Within GGA-PBE, BaSrZrSnO₆ [No. 47] (superlattice with 1/1 periodicity) is found to have an average distance between Sr and its 12 nearest neighbours of 2.939 angstrom. Within PBE+rVV10L, a 2D form of indium monosulfide is found to have an E_vac − E_CBM of 4.61 eV. Within r²SCAN, ordered WGe₀.₂₅Si₁.₇₅ [No. 44] is found to have a D(E) averaged from about 0.4 eV below to about 0.4 eV above E_F of 0.107 states/eV per atom. When CuGaO2 (R-3m) is measured, the volume is 11.32 Å³/atom (diffraction). Within SevenNet-l3i5 (machine-learned potential), 2H-CuGaO2 [P63/mmc] is found to have a V/N of 11.4 Å3/atom. Co₂Pt₂CuNi [No. 25] (superlattice with 1/1 periodicity) was studied in PET-OMat-S (machine-learned potential), where its formation energy from the elements equals -0.06 eV atom⁻¹. BaSrPt2As2 [P-3m1] (1 + 1 superlattice) was studied in GGA-PBE (remark: doubtful: it includes the strain energy of another functional's geometry), where its formation energy from the elements equals -0.93 eV atom⁻¹. Within GGA-PBEsol, ordered AlAs₀.₅P₀.₅ [No. 156] (superlattice with 3/3 periodicity) is found to have a Debye characteristic temperature from elastic data of 442.6 K. ordered Mg₀.₂₅Cd₀.₂₅Zn₀.₅O [No. 156] (superlattice with 1/1 periodicity) was studied in GGA-PBEsol, where its conduction-band effective mass equals 0.14 m₀. NbWMo₂C₂Si₂ [No. 156] (superlattice with 2/2 periodicity) was studied in r²SCAN, where its D_calc equals 8.846 g/cc, its mean distance to the closest neighbouring atom equals 2.299 angstrom, its unit-cell edge length a equals 2.993 angstrom, its c-axis lattice parameter equals 26.56 angstrom, its average distance between W and its 3 nearest neighbours equals 2.218 angstrom and its average distance between Nb and its 3 nearest neighbours equals 2.269 angstrom. Within GGA-PBE, a sheet of Ga2TeSe (two layers, turned 180°, Te over a hollow) is found to have a theoretical E_g (direct) of 0.966 eV. Within SevenNet-l3i5 (machine-learned potential), In3PAs2 [Imm2] is found to have a formation energy from the elements of -0.24 eV atom⁻¹. CeCuZnP₂ [No. 156] was studied in r²SCAN, where its largest on-site spin moment equals 0.757 μB. Within PET-MAD-S 1.6 (machine-learned potential), Ge₂NbSiC₂Sn₂ [No. 156] (superlattice with 1/1 periodicity) is found to have a second-order elastic constant C44 of 31.72 GPa. A 2D form of PbHgTe₂ (double layer, interlayer rotation 180°, Te–Te eclipsed across the interface) was studied in rev-vdW-DF2, where its theoretical band gap E_g equals 0.30 eV. Within MACE-MPA-0 (machine-learned potential), PdAuBi₈ [No. 21] is found to have a bulk modulus B of 54 GPa. Within PBEsol+D3(BJ), a 2D form of BiSbTe₃ (parallel bilayer, Te-on-Sb stacking) (remark: doubtful) is found to have an E_vac − E_CBM of 4.25 eV. BiTeF [P63mc] was studied in rSCAN, where its formation energy from the elements equals -1.22 eV atom⁻¹. A 2D form of NbOS (bilayer, parallel stacking, O above a hollow site) was studied in PBE+D3(BJ), where its unit-cell edge length a equals 3.131 angstrom, its mean distance to the closest neighbouring atom equals 2.214 angstrom, its thickness d from the bottommost to the topmost atom equals 8.201 angstrom and its interlayer separation d (center to center) equals 5.478 angstrom. Within LAK, rock-salt zirconium mononitride [No. 225] is found to have a D(E) averaged from about 0.4 eV below to about 0.4 eV above E_F of 0.329 states/eV per atom. CdMg3Se2S2 [Pm] (2 + 2 superlattice) was studied in WC, where its reciprocal of the direction-averaged inverse hole effective mass equals 0.639 m₀. Within MACE-MPA-0 (machine-learned potential), ordered W₀.₅Mo₀.₅Ni₃ [No. 187] is found to have a bulk modulus B of 210 GPa. TiVGe₂Si₂ [No. 22] (superlattice with 1/1 periodicity) was studied in GGA-PBE, where its D_calc equals 5.758 g/cc, its mean distance to the closest neighbouring atom equals 2.557 angstrom, its unit-cell edge length a equals 4.824 angstrom, its unit cell dimension b equals 8.338 angstrom, its c-axis lattice parameter equals 8.610 angstrom and its average distance between Ti and its 10 nearest neighbours equals 2.697 angstrom. Within HSEsol, a 2D form of BiSbS₃ is found to have a theoretical E_g (direct) of 1.643 eV. A 2D form of SnSSe was studied in PBE+D3(BJ), where its unit-cell edge length a equals 3.740 angstrom, its mean distance to the closest neighbouring atom equals 2.638 angstrom and its thickness d from the bottommost to the topmost atom equals 3.081 angstrom. Within LDA, PbGeSn2S2Se2 [P4/mmm] (1 + 1 superlattice) is found to have a V/N of 23.7 Å3/atom. Within GGA-PBE, Ba₂TiRuO₆ [No. 123] is found to have a D(E) averaged from about 0.4 eV below to about 0.4 eV above E_F of 0.349 states/eV per atom. Within LDA, a 2D form of vanadium disulfide (bilayer, 0° twist, S atop S) (remark: doubtful) is found to have a vacuum work function of 6.28 eV. Within PET-OMat-S (machine-learned potential), ordered Cd₀.₅Zn₀.₂₅Hg₀.₂₅S₀.₅Se₀.₅ [No. 6] (superlattice with 1/1 periodicity) is found to have a bulk modulus B of 49 GPa. Within optB86b-vdW, a 2D form of indium monoselenide is found to have a theoretical E_g (direct) of 1.649 eV. Within GGA-PBEsol, TiCrN2 [P4/mmm] (3 + 3 superlattice) (remark: not the ground state) is found to have a total magnetic moment per atom of 0.54 μB/atom. Within GGA-PBE, ScVSi₂ [No. 31] is found to have a V/N of 15.5 Å3/atom. MnFeCoNi [No. 47] (superlattice with 2/2 periodicity) was studied in GGA-PBE, where its D(E) averaged from about 0.4 eV below to about 0.4 eV above E_F equals 1.187 states/eV per atom, its near-E_F spin polarization equals -20.32 % and its largest on-site spin moment equals 2.908 μB.